Calculated properties

When neutral antisite Zr on the Ru sublattice (Zr$_{\mathrm{Ru}}$) in ZrRu$_{2}$Sn (P4/mmm) (32-atom cell) is calculated with HSE06 (remark: doubtful: the moment doesn't fit the electron count, so bands are partly filled on this k-mesh), the calculated energy gap between occupied and unoccupied states is 0.000 eV, the total spin moment per cell is 1 Bohr magnetons and the largest single-site spin moment (m$_{max}$) is 0.540 Bohr magnetons.
We ran vdW-DF2 on Ca$_{2}$ScRh$_{7}$P$_{3}$ (I$\bar{4}$m2) and found that its D(E) averaged from about 0.4 eV below to about 0.4 eV above E$_{F}$ is 0.602 states/eV per atom.
When the (11-20) surface of CaIr2O6 (P-31m) (7.9 Å film) is calculated with HSE06 (remark: doubtful: this k-mesh is coarse for a metal), the CBM depth below vacuum is 5.41 eV.
We ran r2SCAN on a neutral H interstitial defect (H$_{\mathrm{i}}$) in BaLaFeBiO$_{6}$ (Cm) (30-atom cell) and found that its D(E) averaged from about 0.4 eV below to about 0.4 eV above E$_{F}$ is 0.066 states/eV per atom, its spin polarisation of the electronic states near the Fermi level is 74.80 %, its total spin moment per cell is 13 Bohr magnetons and its largest single-site spin moment (m$_{max}$) is 3.824 Bohr magnetons.
When V$_{3}$PtN (C2/m) is calculated with HSE03, the D(E) averaged from about 0.2 eV below to about 0.2 eV above E$_{F}$ is 0.620 states/eV per atom.
When a substitutional Cl impurity at the S site (Cl$_{\mathrm{S}}$) in AgCu$_{2}$GaS$_{4}$ (I$\bar{4}$2m) (1 in 16) is calculated with SOGGA11, the D(E) averaged from about 0.4 eV below to about 0.4 eV above E$_{F}$ is 0.612 states/eV per atom.
We ran PBEsol on SnGe$_{2}$SiSe$_{8}$ (P2) and found that its direction-averaged hole mass m$_{h}$ (harmonic mean) is 0.425 mₑ, its Voigt–Reuss–Hill shear modulus is 10.77 GPa, its Hill-averaged Young's modulus is 26.85 GPa, its Voigt-Reuss-Hill Poisson ratio ν$_{VRH}$ is 0.246, its longitudinal wave speed c$_{L}$ in a polycrystal is 2.624 km/s and its transverse elastic wave velocity in the polycrystal is 1.522 km/s.
We ran LDA on the (10-10) surface of MnCuGa (P63/mmc) (10.6 Å film) and found that its net magnetic moment μ is 1.07 μ_B/atom.
When the (001) surface of Co8Ga (I4/mmm) (3.5 Å film) is calculated with HISS (remark: doubtful: the cells may be in different spin or electronic states, so their differences needn't come from the stated change), the net magnetic moment μ is 1.67 μ_B/atom.
When TiPd$_{7}$ (I4/mmm) is calculated with PET-OMAD-S (machine-learned potential), the formation energy is -0.39 eV/atom.
We ran HSE06 on the (110) NaPbIrH$_{6}$ surface (F$\bar{4}$3m) (5.2 Å film) and found that its CBM depth below vacuum is 2.35 eV.
When a neutral Se vacancy (V$_{\mathrm{Se}}$) (site 3 of 4) in Cd$_{3}$HgSe$_{4}$ (Pm) (32-atom cell) is calculated with r2SCAN, the average nearest-neighbor outward relaxation at the defect site is -0.064 angstrom and the maximum change in position of a host atom is 0.838 angstrom.
We ran HSE06 on the (100) Pt$_{2}$Pd$_{2}$Ni$_{5}$ surface (C2/m) (15.6 Å film) and found that its vacuum work function is 4.46 eV.
We ran r2SCAN on a neutral Fe vacancy in Ba3CaFe2O9 (P-3m1) (30-atom cell) and found that its average nearest-neighbor outward relaxation at the defect site is 0.101 angstrom and its maximum change in position of a host atom is 0.239 angstrom.
When the (100) surface of Ga8Al3 (C2/m) (4.3 Å film) is calculated with r2SCAN (remark: doubtful), the vacuum work function is 4.54 eV.
We ran r2SCAN on a substitutional Zn impurity at the Ga site (Zn$_{\mathrm{Ga}}$) in In$_{3}$GaP$_{2}$Sb$_{2}$ (P1) (1 in 4) and found that its cell parameter a is 4.237 angstrom, its unit-cell parameter b is 7.508 angstrom, its lattice parameter c is 7.573 angstrom, its average nearest-neighbor distance at the 4-coordinate dopant site is 2.554 angstrom and its volume change per atom is -0.651 %.
When Sb substituting for Si (site 1 of 2) in Y2Si2O7 (P21/m) (1 in 8) is calculated with HSE06, the calculated widest gap in the density of states around E$_{F}$ is 2.880 eV, the calculated energy gap between occupied and unoccupied states is 2.074 eV, the total spin moment per cell is 1 Bohr magnetons and the largest single-site spin moment (m$_{max}$) is 0.171 Bohr magnetons.
When a substitutional Nb impurity at the Mo site (Nb$_{\mathrm{Mo}}$) in Rb$_{2}$MoO$_{2}$S$_{2}$ (C2/c) (1 in 4) is calculated with HSE06, the substitution energy E$_{sub}$ is -0.33 eV.
When a substitutional Ag impurity at the Sn site (Ag$_{\mathrm{Sn}}$) in ilmenite-type ZnSnO$_{3}$ (1 in 8) is calculated with vdW-DF-C09, the total spin moment per cell is 1 Bohr magnetons and the largest single-site spin moment (m$_{max}$) is 0.313 Bohr magnetons.
We ran BEEF-vdW on a neutral H interstitial defect (H$_{\mathrm{i}}$) in Sc$_{3}$Au$_{2}$CuZn$_{3}$ (P31m) (27-atom cell) and found that its D(E) averaged from about 0.4 eV below to about 0.4 eV above E$_{F}$ is 0.643 states/eV per atom.
When FeGe (B20, P213) is measured, the saturation moment per atom is 0.5 μB (bulk, field-saturated helimagnet). When kagome FeGe is calculated with LDA (VWN), the net magnetic moment μ is 0.61 μ_B/atom.
We ran HSE12s on the (11$\bar{2}$0) ZrNbRuC surface (P$\bar{6}$m2) (6.2 Å film) and found that its vacuum work function is 3.46 eV.
We ran PET-OMat-S (machine-learned potential) on a substitutional Ag impurity at the Mg site (Ag$_{\mathrm{Mg}}$) in K$_{2}$MgC$_{2}$O$_{6}$ (R$\bar{3}$m) (1 in 4) and found that its substitution energy E$_{sub}$ is 5.71 eV.
When PtNi2CuAl2 (P4mm) is calculated with r2SCAN-L, the D(E) averaged from about 0.2 eV below to about 0.2 eV above E$_{F}$ is 0.477 states/eV per atom.
In experiments on CdI2 (P63mc), the band gap is 3.2 eV (an indirect gap, at an unstated temperature, by optical absorption, on a single crystal). We ran HISS on an ultrathin sheet of CdI$_{2}$ (R$\bar{3}$m) (2 layers) and found that its calculated bandgap is 3.72 eV.
When a substitutional Cd impurity at the Te site (Cd$_{\mathrm{Te}}$) (site 1 of 5) in Ga$_{7}$Te$_{10}$ (R32) (1 in 20) is calculated with optB86b-vdW (remark: doubtful: it includes the strain energy of another functional's geometry), the substitution energy E$_{sub}$ is 1.91 eV.
We ran r2SCAN on the (010) Mg$_{2}$Cd$_{2}$STe$_{3}$ surface (Cm) (8.9 Å film) and found that its calculated E$_{g}$^dir is 2.441 eV.
We ran HISS on the (11$\bar{2}$0) Ba$_{4}$Rh$_{2}$AuZn surface (P$\bar{6}$m2) (11.3 Å film) (remark: doubtful: it includes the strain energy of another functional's geometry) and found that its specific surface energy is 0.46 J/m2.
When Br substituting for S (site 6 of 7) in Ag4CdGe2S7 (Cc) (1 in 14) is calculated with SOGGA11, the calculated energy gap between occupied and unoccupied states is 0.033 eV.
When the (11$\bar{2}$0) AuCu$_{3}$Sn$_{2}$Bi$_{2}$ surface (P3m1) (4.3 Å film) is calculated with EV93 (remark: doubtful), the D(E) averaged from about 0.2 eV below to about 0.2 eV above E$_{F}$ is 0.345 states/eV per atom.
We ran PBEsol on the (110) HfZrAuAg surface (P4mm) (9.8 Å film) and found that its vacuum work function is 4.29 eV.
We ran r2SCAN on a neutral Mn vacancy (V$_{\mathrm{Mn}}$) in Mn$_{2}$AlSi (P4/mmm) (32-atom cell) (remark: doubtful: the cells may be in different spin or electronic states, so their differences needn't come from the stated change) and found that its total spin moment per cell is 23.51 Bohr magnetons and its largest single-site spin moment (m$_{max}$) is 2.885 Bohr magnetons.